Q: What does DFT (PBE) give for lithium niobate (space group C2/m) (+0.8% uniaxial strain parallel to [100]) (remark: doubtful)?
A: The conduction-band effective mass is 2.41 m0.

Q: What does MACE-MPA-0 (machine-learned potential) give for NaLiAl2O4 (space group Pc)?
A: The Hill-averaged shear modulus G_H is 46.85 GPa, the Young's modulus (Voigt–Reuss–Hill average) is 115.2 GPa, the ν_H is 0.229, the polycrystalline P-wave velocity is 7.177 km/s, the shear sound speed (polycrystalline) is 4.255 km/s and the θ_D from elastic constants is 615.2 K.

In experiments on CdSe (P63mc), the band gap is 1.74 eV (α, 298 K).
Task: estimate the hybrid DFT (HSE06) result for wurtzite cadmium selenide (space group P63mc).
Answer: calculated lowest direct band-gap energy E_dir 1.190 eV

Task: estimate the DFT (PBEsol) result for Sr2WReO6 (space group Fm-3m).
Answer: a-axis lattice constant 7.928 Å, D_calc 8.549 g/cm³ and nearest-neighbor distance averaged over all atoms 2.131 Å

Task: estimate the MACE-MPA-0 (machine-learned potential) result for a sheet of Ga2SeS.
Answer: softest optical mode frequency at q = 0 (negative if unstable) 65.19 1/cm

Task: estimate the PET-OMat-S (machine-learned potential) result for CoPd3Si8 (space group R-3m) (remark: doubtful: it relaxed to a cell whose proportions differ from the given one's by over 8%).
Answer: Hill-averaged shear modulus G_H 38.93 GPa, Young's modulus (Voigt–Reuss–Hill average) 106.3 GPa, elastic constant C11 192.0 GPa, elastic constant C12 105.0 GPa, elastic constant C13 102.2 GPa and elastic constant C33 183.8 GPa

Q: What does DFT (PBE) give for delafossite CuInO2 (space group R-3m) (+1.5% biaxial strain in the (0001) plane)?
A: The strain energy per atom is 3.370 meV per atom and the mean biaxial stress (tension positive) is 2.473 GPa.

Q: What does HSE06@PBE give for WAs2O7 (space group P21/c) ((010) in-plane biaxial strain of +1.6%)?
A: The calculated lowest direct band-gap energy E_dir is 4.218 eV.

Task: estimate the PET-MAD-S 1.6 (machine-learned potential) result for ordered Ge0.5Sn2.5N4 (space group Pm).
Answer: ΔE_f 0.17 eV/atom

Q: What does hybrid DFT (HSE06) give for Mn2STe (space group Pm) (-0.75% uniaxial strain along [100])?
A: The net magnetization is 0.00 μB per atom.

Task: estimate the RPBE result for cubic double perovskite BYNO ((111) in-plane biaxial strain of +1%).
Answer: strain energy per atom 1.906 meV per atom and mean biaxial stress (tension positive) 2.138 GPa

Task: estimate the DFT (r2SCAN) result for LiFeRhF6 (space group P42nm).
Answer: net magnetization 0.44 μB per atom

In the lab, Pd (Fm-3m) shows a longitudinal speed of sound of 4.68 km/s (polycrystal), a transverse speed of sound of 1900 m/s (fcc) and a Debye temperature of 274 K (compiled low-temperature limit).
Q: What does PET-MAD-S 1.6 (machine-learned potential) give for fcc palladium?
A: The polycrystalline P-wave velocity is 4.369 km/s, the shear sound speed (polycrystalline) is 1.819 km/s and the θ_D from elastic constants is 249.1 K.

Experimentally, SnO2 (P42/mnm) has a volume of 11.91 Å³/atom (diffraction).
Q: What does DFT (PBE) give for tin dioxide (space group P3121)?
A: The average volume per atom is 18.3 Å3/atom.

Task: estimate the PET-OMat-S (machine-learned potential) result for PtPdSi2 (space group P21/m).
Answer: ΔE_f -0.61 eV/atom

Task: estimate the Stillinger-Weber (force field) result for an isolated sheet of molybdenum disulfide (remark: without LO-TO splitting).
Answer: top zone-centre optical mode 506 1/cm